DFT results

TaPt intermetallic (Cmcm) ((010) biaxial strain, ε = -3%) was studied in HSE06 (remark: doubtful), where its elastic strain energy equals 41.12 meV/atom.
Within r²SCAN+D3(BJ)-ATM, Cd5HgSe2Te4 (C2) is found to have an electron effective mass of 0.07 m_e.
AgCuZnSiSe4 (I-4) was studied in LDA (remark: without LO-TO splitting), where its ω_max(Γ) equals 399 cm⁻¹.
Within r²SCAN+SOC, Sc2PBi (P63/mmc) (at 2 GPa) is found to have a density of states within about 0.2 eV of the Fermi energy of 0.474 states/eV per atom.
Within PBEsol, the lead oxide Pb3O4 (Pbam) (+1.5% uniaxial deformation along [010]) (remark: without LO-TO splitting) is found to have an ω_max(Γ) of 490 cm⁻¹. As measured, unstrained Pb3O4 (minium, P42/mbc) has a highest zone-centre phonon of 548 cm⁻¹ (powder, 295 K, micro-Raman).
Sc2ZrZn intermetallic (P4/mmm) was studied in HSE06 (remark: without LO-TO splitting), where its ω_max(Γ) equals 197 cm⁻¹.
VGa intermetallic (Cmcm) (+1.5% biaxial (001) strain at constant perpendicular cell length) was studied in HSE06, where its density of states within about 0.2 eV of the Fermi energy equals 0.248 states/eV per atom and its Fermi-surface average of vF equals 4.517 10⁵ m/s.
Ga3BNAs3 (Cm) was studied in r2SCAN, where its V/N equals 17.6 Å^3/atom.
Within HSE06, HfMnAu4 (P4/mmm) (at 4 GPa) is found to have a magnetic moment per atom of 0.73 Bohr magnetons per atom.
LaPt2Al3 intermetallic (P6/mmm) was studied in PBEsol, where its V/N equals 18.3 Å^3/atom.
Hg2Zn2S3Se (R3m) was studied in PET-OMAD-S (machine-learned potential), where its Hill-averaged shear modulus GH equals 21.16 GPa, its VRH Young's modulus equals 57.02 GPa, its c11 equals 92.04 GPa, its c12 equals 44.59 GPa, its c13 equals 43.59 GPa and its c33 equals 114.4 GPa.
the copper mercury lead sulfide Cu2HgPbS4 (I-42m) was studied in r2SCAN, where its V/N equals 22.2 Å^3/atom.